First-principles data

crystal	symmetry	case	theory	remark	result	measured
alpha-iron tetraphosphide	-	-	PBE0	-	calculated least direct gap 2.76 eV	band gap 0.32 eV (monoclinic, 300 K, thermal gap, twice the resistivity activation energy, resistivity vs temperature)
scheelite-type barium tungstate	#88	-	revPBE+D3	-	bulk modulus 56 GPa	bulk modulus 57 GPa
alunite (KAl₃(SO₄)₂(OH)₆)	-	-	vdW-DF3-opt2	-	elastic constant C33 77.3 GPa; elastic constant C44 48.9 GPa; elastic constant C66 70.3 GPa	-
rutile-type cobalt(II) fluoride	-	-	vdW-DF-cx	-	lattice constant a 4.646 Å; lattice constant c 3.207 Å	a = 4.7, c = 3.18 Å (rutile)
B1 barium sulfide	-	-	BEEF-vdW	-	volume 33.7 Å³ per atom	volume 32.58 Å³/atom (diffraction)
europium hexaboride	#221	-	DFT (r2SCAN)	-	volume 10.2 Å³ per atom	volume 10.51 Å³/atom (diffraction)
Sc₂Al	#194	-	MACE-MPA-0 (a learned potential that was trained on PBE), at its own relaxed structure and not DFT's	-	energy of formation -0.35 eV per atom	-
LuAu₂	#139	-	r2SCANh	-	lattice constant a 3.644 Å; lattice constant c 8.938 Å	a = 3.623, c = 8.875 Å (MoSi2 type)
hexagonal lanthanum oxysulfide	#164	-	vdW-DF3-opt2	-	volume 19.5 Å³ per atom	volume 19.70 Å³/atom (diffraction)
FeV₂O₄	#227	-	PBE+D3	D3 may have made this false	lattice constant a 8.345 Å	a = 8.47 Å (spinel)
titanium silicon carbide MAX phase	-	-	r2SCANh	-	Debye temperature 840 K	Debye temperature 813 K (polycrystal, from elastic constants, resonant ultrasound spectroscopy)
rutile (titanium dioxide)	-	at the r²SCAN equilibrium geometry	r2SCAN with independent particles and r2SCAN's gap	-	electronic permittivity 7.01	electronic permittivity 7.37 (rutile, weighted mean over directions)